Computed values

According to HSE06, a Cd3SSeTe(11-20) slab [P3m1] (4.4 Å thick film) has an electron affinity of 3.44 eV.

At the PBE+D3(BJ) level, a two-dimensional crystal of BiSb3Se3Te3 [Cm] (1-layer slab) shows a mean distance to the nearest neighbour of 2.860 Å, a height between the outermost atoms of 7.440 Å, a lattice constant a of 4.152 Å and a lattice constant b of 7.191 Å.

According to revPBE, a 3C-Ag(001) slab (10.3 Å thick film) has a calculated band gap of 0.00 eV. When bulk Ag (Fm-3m) is measured, the band gap is 0 eV (a metal, no gap).

According to PBEsol, the (010) surface of Li5AlO4 [Pmmn] (6.4 Å film) has a calculated smallest direct gap of 3.179 eV.

According to PBEsol, MgLa3 [Pm-3m] has a lattice constant a of 5.031 Å, a density of 5.750 g/cm³, a mean distance to the nearest neighbour of 3.558 Å and a shortest distance between two atoms of 3.558 Å.

At the rev-vdW-DF2 level, a two-dimensional crystal of Hf3S2Se2Te2 [C2/m] (1-layer slab) shows a work function of 5.10 eV.

At the LDA level, a two-dimensional crystal of ordered SnS0.5Se0.5 [P2_1/m] (thickness of 2 layers) shows a calculated smallest direct gap of 0.879 eV.

At the PBEsol level, a PdP2(001) slab [C2/c] (9.9 Å thick film) shows a work function of 5.07 eV.